Simulation summary

rev-vdW-DF2 run on WPF [P6̄m2, no. 187] finished: E_f = -0.43 eV/atom
PBE run on VMoS₂Se₂ [P3m1, no. 156] finished: magnetic moment per atom = 0.13 μB/atom
SCC-DFTB (tight binding) run on Si-XII, -2% biaxial strain in the (0001) plane finished: lowest zone-center optical phonon frequency (negative if imaginary) = 124.5 cm^-1
PET-OMat-S (machine-learned potential) run on Hf3Ti3N4 [R32], at 8 GPa finished: volume per atom = 12.2 Å³ per atom
r2SCAN run on Ag₂TaNbO₆ [R3, no. 146], +2.4% biaxial strain in the (11-20) plane finished: total energy per atom referenced to zero strain = 9.722 meV atom⁻¹, mean in-plane stress σ_∥ (positive = tensile) = 5.163 GPa
PBEsol run on Sr₂ScNbO₆ [P4/mmm, no. 123] (remark: doubtful) finished: harmonic average of the effective mass of holes over crystal directions = 1.422 m_0
PBEsol run on Hf₂ZrNbO₈ [Amm2, no. 38], +1.5% uniaxial strain along [100] finished: total energy per atom referenced to zero strain = 1.808 meV atom⁻¹, uniaxial stress (tension positive) = 3.774 GPa
PET-OMat-S (machine-learned potential) run on NaFeO₂ [C2/m, no. 12], -0.75% biaxial strain in the (001) plane finished: total energy per atom referenced to zero strain = 1.190 meV atom⁻¹, mean in-plane stress σ_∥ (positive = tensile) = -2.356 GPa
HSE06 run on cubic BaTiO₃ [Pm3̄m, no. 221], +2% uniaxial strain along [001] finished: computed E_g = 3.13 eV; vs measured: unstrained BaTiO3 (Pm-3m): band gap 3.41 eV (thermal gap from high-temperature equilibrium conductivity (above 600 C), conductivity minimum vs PO2)
SevenNet-l3i5 (machine-learned potential) run on ordered Mo₃Al₀.₅In₀.₅ [Pm3̄, no. 200] finished: lowest zone-center optical phonon frequency (negative if imaginary) = 110.0 cm^-1
PBE run on BaCo₂As₂ [I4/mmm, no. 139], +4.5% biaxial strain in the (001) plane finished: magnetic moment per atom = 0.23 μB/atom
MACE-MPA-0 (machine-learned potential) run on LaNbO4 [Cmmm] finished: E_f = -3.03 eV/atom
LDA run on W₂TaN₃ [P6̄m2, no. 187] finished: density of states N(E) averaged over approximately E_F ± 0.2 eV = 0.433 states/eV per atom
optB86b-vdW run on Co₂ZrSnH₆ [Amm2, no. 38], spins ferromagnetic finished: density of states N(E) averaged over approximately E_F ± 0.2 eV = 0.484 states/eV per atom, degree of spin polarisation around E_F = -2.87 %
PBE+U run on Zn₂Cr₂MnO₈ [P2₁/c, no. 14] finished: magnetic moment per atom = 0.54 μB/atom
SevenNet-0 (machine-learned potential) run on Pb₂Hg₂SeTe₃ [Pm, no. 6] finished: G_H = 7.45 GPa, isotropic Young's modulus in the Voigt–Reuss–Hill (VRH) scheme = 20.65 GPa
r2SCAN run on MoReS₃Se, free-standing 2D crystal (remark: doubtful) finished: electron work function = 4.32 eV
MACE-MPA-0 (machine-learned potential) run on PdNiSi2 [P21/m], -1% biaxial strain in the (001) plane finished: total energy per atom referenced to zero strain = 1.887 meV atom⁻¹, mean in-plane stress σ_∥ (positive = tensile) = -2.297 GPa
PBEsol run on SrAl₂HfO₆ [R32, no. 155], at 3 GPa finished: computed smallest valence-to-conduction band gap at the same k-point = 3.816 eV
LDA run on Rb₂Te [P6₃/mmc, no. 194], at 3 GPa (remark: without LO-TO splitting) finished: highest optical phonon frequency at Γ = 137 cm^-1
PBEsol run on TiSiO₄ [Cmmm, no. 65] finished: a-axis lattice constant = 6.239 Å, unit-cell parameter b = 6.294 Å, c-axis length = 2.786 Å, density = 4.249 g/cm³, avg. NN distance r_NN = 1.826 Å
GFN1-xTB (tight binding) run on ordered Hf₀.₂₅Ti₀.₇₅O₂ [Cmmm, no. 65], +3% biaxial strain in the (010) plane finished: CBM effective mass = 1.54 m_0
PBE run on anduoite (RuAs₂), +2% biaxial strain in the (001) plane finished: total energy per atom referenced to zero strain = 15.68 meV atom⁻¹, mean in-plane stress σ_∥ (positive = tensile) = 7.117 GPa
HSE03 run on Sc₂InGaO₆ [R3, no. 146], +3% uniaxial strain along [1-100], other dimensions held finished: computed smallest valence-to-conduction band gap at the same k-point = 4.427 eV
r2SCAN run on Ag₂Co₂AlGaO₆ [Pmm2, no. 25] (remark: not the ground state) finished: density of states N(E) averaged over approximately E_F ± 0.4 eV = 0.062 states/eV per atom, degree of spin polarisation around E_F = -62.91 %, largest local spin magnetic moment μ_spin = 2.466 μB
PBEsol run on BaEuNi4P4 [C2/m] finished: volume per atom = 16.5 Å³ per atom
rev-vdW-DF2 run on Pt₃GeO₄ [Cm, no. 8] finished: mean Pt-site bond distance (CN = 4) = 2.235 Å
r²SCAN+D3(BJ)-ATM run on hexagonal GeO₂ finished: average ε_∞ = 3.036, mean long-wavelength refractive index = 1.742, birefringence n_∥ − n_⊥ relative to the optic axis = 0.032; vs measured: refractive index 1.735 (quartz), size of the birefringence 0.04 (hexagonal); GeO2 (P42/mnm): electronic permittivity 4.4 (along c)
MACE-MPA-0+D3(BJ) (machine-learned potential) run on 1T-SnSe₂, -1.5% biaxial strain in the (0001) plane, other dimensions held finished: total energy per atom referenced to zero strain = 4.612 meV atom⁻¹, mean in-plane stress σ_∥ (positive = tensile) = -1.981 GPa
PBEsol run on delafossite CuInO₂, +2.25% biaxial strain in the (11-20) plane, other dimensions held finished: avg. NN distance r_NN = 1.943 Å, minimum distance from In to its nearest neighbors = 2.209 Å, longest center-to-vertex distance in the In coordination polyhedron = 2.232 Å
PET-OMat-S (machine-learned potential) run on hexagonal close-packed W finished: volume per atom = 16.6 Å³ per atom; vs measured: W (Im-3m): volume 15.85 Å³/atom (diffraction)
LDA (VWN) run on NaI [P6₃/mmc, no. 194] (remark: doubtful: it includes the strain energy of another functional's geometry) finished: ΔE relative to the B1 phase = 68.73 meV atom⁻¹